Ca4Cu (Pm-3m) by DFT-HSE06 (remark: without LO-TO splitting) → maximum zone-center phonon frequency (no LO-TO splitting) 205 cm^-1
wolframite-type MgWO4 by DFT-HSE06 (remark: without LO-TO splitting) → maximum zone-center phonon frequency (no LO-TO splitting) 941 cm^-1 [observed: highest zone-centre phonon = 917 cm⁻¹ (Raman spectroscopy)]
ordered GaMo0.5W0.5O4F (P-4m2), -1.6% [100] uniaxial strain by DFT-r2SCAN (remark: without LO-TO splitting) → maximum zone-center phonon frequency (no LO-TO splitting) 1035 cm^-1
HfRuRhGa (F-43m) by PET-OMat-S (machine-learned potential) (remark: without LO-TO splitting) → maximum zone-center phonon frequency (no LO-TO splitting) 202 cm^-1
Pb2IrBiO6 (R-3) by DFT-PBEsol (remark: without LO-TO splitting) → maximum zone-center phonon frequency (no LO-TO splitting) 631 cm^-1
Sc2InAlN4 (Cmmm) by DFT-PBEsol (remark: without LO-TO splitting) → maximum zone-center phonon frequency (no LO-TO splitting) 656 cm^-1
KGaS3 (Cmc21) by PET-OMAD-S (machine-learned potential) (remark: without LO-TO splitting) → maximum zone-center phonon frequency (no LO-TO splitting) 443 cm^-1
RbLiMgCl4 (I4mm) by DFT-PBEsol (remark: without LO-TO splitting) → maximum zone-center phonon frequency (no LO-TO splitting) 410 cm^-1
Na2CdSnS4 (I-4) by DFT-PBEsol (remark: without LO-TO splitting) → maximum zone-center phonon frequency (no LO-TO splitting) 344 cm^-1
Ba3FeBi2O9 (P-3m1), at 3 GPa by PET-OMat-S (machine-learned potential) (remark: without LO-TO splitting) → maximum zone-center phonon frequency (no LO-TO splitting) 628 cm^-1
FeAuF6 (R-3), (10-10)-plane biaxial strain: -0.8% by DFT-HSE06 (remark: without LO-TO splitting) → maximum zone-center phonon frequency (no LO-TO splitting) 591 cm^-1
La3AuGa2 (P4/mmm), (001)-plane biaxial strain: -0.75% by PET-OMat-S (machine-learned potential) (remark: without LO-TO splitting) → maximum zone-center phonon frequency (no LO-TO splitting) 131 cm^-1
LaAgOS (P4/nmm) by DFT-r2SCAN (remark: without LO-TO splitting) → maximum zone-center phonon frequency (no LO-TO splitting) 461 cm^-1
CaYCuZn (F-43m) by DFT-PBEsol (remark: without LO-TO splitting) → maximum zone-center phonon frequency (no LO-TO splitting) 205 cm^-1
Ta2Zr5 (I4/mmm) by DFT-r2SCAN (remark: without LO-TO splitting) → maximum zone-center phonon frequency (no LO-TO splitting) 178 cm^-1
ordered ZnSe0.75Te0.25 (Pmm2) by DFT-PBEsol (remark: without LO-TO splitting) → maximum zone-center phonon frequency (no LO-TO splitting) 222 cm^-1
Sc4Co (I4/m), +0.5% biaxial strain in the (100) plane by MACE-MPA-0 (machine-learned potential) (remark: without LO-TO splitting) → maximum zone-center phonon frequency (no LO-TO splitting) 203 cm^-1
CaCdZn2S4 (Amm2), +1.5% [100] uniaxial strain by DFT-PBEsol (remark: without LO-TO splitting) → maximum zone-center phonon frequency (no LO-TO splitting) 318 cm^-1
RbAlSi (P-6m2) by DFT-PBEsol (remark: without LO-TO splitting) → maximum zone-center phonon frequency (no LO-TO splitting) 435 cm^-1
ScTiRe4 (F-43m), at the lattice parameters of ScTiMn4 by DFT-PBEsol (remark: without LO-TO splitting) → maximum zone-center phonon frequency (no LO-TO splitting) 448 cm^-1
ZrTiAg (I4mm), +1% [100] uniaxial strain by DFT-HSE06 (remark: without LO-TO splitting) → maximum zone-center phonon frequency (no LO-TO splitting) 260 cm^-1
Ca2Mg3Al (R-3m) by PET-OMAD-S (machine-learned potential) (remark: without LO-TO splitting) → maximum zone-center phonon frequency (no LO-TO splitting) 302 cm^-1
ordered In0.75Ga0.25P0.75As0.25 (Pm), at 4 gigapascals by DFT-PBEsol (remark: without LO-TO splitting) → maximum zone-center phonon frequency (no LO-TO splitting) 370 cm^-1
As2O2Te (I4/mmm) by DFT-r2SCAN (remark: without LO-TO splitting) → maximum zone-center phonon frequency (no LO-TO splitting) 381 cm^-1
ordered Zr0.5Hf0.5GeO4 (Immm), at 5 gigapascals by PET-OMat-S (machine-learned potential) (remark: without LO-TO splitting) → maximum zone-center phonon frequency (no LO-TO splitting) 792 cm^-1
SrCa2O3 (P-3m1), at 3 gigapascals by DFT-PBEsol (remark: without LO-TO splitting) → maximum zone-center phonon frequency (no LO-TO splitting) 506 cm^-1
Zr2AgAl (P4/mmm) by HISS (remark: without LO-TO splitting) → maximum zone-center phonon frequency (no LO-TO splitting) 305 cm^-1
BaHfBi2 (R-3m), (0001)-plane biaxial strain: +1% by DFT-HSE06 (remark: without LO-TO splitting) → maximum zone-center phonon frequency (no LO-TO splitting) 125 cm^-1
Mg2Sc6BO (Fm-3m) by DFT-HSE06 (remark: without LO-TO splitting) → maximum zone-center phonon frequency (no LO-TO splitting) 500 cm^-1
Ti2CSi MAX phase, (0001) biaxial strain, ε∥ = +1.5%, ε⊥ = 0 by DFT-PBEsol (remark: without LO-TO splitting) → maximum zone-center phonon frequency (no LO-TO splitting) 626 cm^-1
CdPbPAs (I212121) by DFT-r2SCAN (remark: without LO-TO splitting) → maximum zone-center phonon frequency (no LO-TO splitting) 287 cm^-1
K2BaMo2O8 (R-3m), -1% uniaxial strain along [1-100] by DFT-r2SCAN (remark: without LO-TO splitting) → maximum zone-center phonon frequency (no LO-TO splitting) 920 cm^-1